First-principles data

formula, symmetry, case, functional, result, experimental value
CrVB2, Amm2, -, DFT-r2SCAN, shear modulus of elasticity 236.9 GPa; Young modulus 564 GPa, -
RbYS2, R3m, -, DFT-HSE06, mean atomic volume 27.5 Å³/atom, "RbYS2 (R-3m): volume = 26.95 Å³/atom (302 K, diffraction)"
SrNaCl3, R-3, -, r2SCAN+rVV10, heat of formation -2.55 eV atom⁻¹, -
TiIn2Br6, I4/m, -, r2SCAN+rVV10, heat of formation -1.10 eV atom⁻¹, -
Co2Se3S12, R3, -, DFT-PBE, theoretical band-gap energy 1.08 eV, -
VNa3Te4, P-43m, -, DFT-PBE, magnetic moment per atom 0.00 Bohr magnetons per atom, -
PbCaLi2, Fm-3m, -, DFT-r2SCAN, volumetric mass density 5.07 g cm⁻³; energy above the convex hull of competing phases -29 meV per atom; E_coh per atom 2.54 eV atom⁻¹; electronic density of states at the Fermi level N(E_F) 0.02 per eV per atom, -
Ba3MgSi2, P21/m, -, DFT-PBE, magnetic moment per atom 0.00 Bohr magnetons per atom, -
Rh3CoSr2Si4, P-4m2, -, DFT-r2SCAN, magnetic moment per atom 0.00 Bohr magnetons per atom, -
YCoO3, Pnma, -, "a Pourbaix diagram (r2SCAN+U, with tabulated energies of ions and oxides)", "maximum fraction of atoms other than O and H dissolved or released as gas at pH 14 between 0.6 and 1.5 V 50 %; volume of oxygen-bearing solid products relative to the original volume at the maximum Pourbaix decomposition energy (pH 14, 0.6 to 1.5 V) 1.2; max. ΔG_pbx (pH 14, 0.6 to 1.5 V) 0.10 eV atom⁻¹", -
LuRbF4, P2_1/m, -, DFT-PBEsol, heat of formation -3.60 eV atom⁻¹, -
NaNO2, Imm2, -, r2SCAN+rVV10, volumetric mass density 2.27 g cm⁻³; energy above the convex hull of competing phases 31 meV per atom; E_coh per atom 3.88 eV atom⁻¹, density = 2.16 g/cm³ (orthorhombic)
UOSe (uranium oxyselenide), P4/nmm, -, DFT-r2SCAN, theoretical band-gap energy 0.00 eV, -
MgAlVO4, P41, element: Li, r2SCAN+U, mean binding energy of lithium atoms occupying interstitial voids 1.21 eV atom⁻¹; average open-circuit voltage (OCV) for Li insertion 1.21 V; ΔV/V_0 on Li insertion 1.3 %; lithium uptake in atoms per formula unit 1; energy above the convex hull of competing phases when fully loaded with lithium 36 meV per atom, -
K2SO4 (potassium sulfate), P-3m1, -, DFT-PBE, heat of formation -1.85 eV atom⁻¹, "K2SO4 (Pnma): formation enthalpy = -343 kcal/mol, or -2.12 eV/atom (298 K)"
Lu2Co3Si, P63/mmc, -, DFT-r2SCAN, mean atomic volume 14.9 Å³/atom, -